Calculated properties

* omeiite (OsAs2): LDA unit-cell parameter a 5.389 Å, cell length b 6.151 Å, cell length c 2.992 Å [experiment: a = 5.412, b = 6.19, c = 3.013 Å (diffraction, on the paper's own axes)]
* Ba3ThSe7 (Imm2): HSEsol unit-cell parameter a 5.774 Å, cell length b 12.394 Å, cell length c 9.473 Å